[r2SCAN+rVV10] hexagonal Ni₃In (P6₃/mmc): net magnetic moment = 0.2 μB per atom
[PBEsol+SOC] ErOF (P4/nmm): net magnetic moment = 1.0 μB per atom
[r2SCAN+rVV10] tetragonal HfNbMn₂ (P4/mmm): net magnetic moment = 0.1 μB per atom
[PBEsol+SOC] triclinic LaNiO₄ (P1̄), uniaxial strain ε = +2% along [001]: net magnetic moment = 0.2 μB per atom
[PBEsol] L10 NiFe (P4/mmm): net magnetic moment = 1.6 μB per atom [lab value: Fe0.5Ni0.5 (alloy, Fm-3m): saturation moment per atom = 1.69 μB (experimental value quoted from Swartzendruber et al.)]
[SCAN+rVV10] trigonal ReVS₃Te (P3m1): net magnetic moment = 0.2 μB per atom
[HSE06] cubic Ba₂IrZnO₆ (Fm3̄m), biaxially strained by +1% in the (001) plane (remark: not the ground state): net magnetic moment = 0.3 μB per atom
[PBEsol] MnTe (P42/mnm) (remark: not the ground state): net magnetic moment = 2.5 μB per atom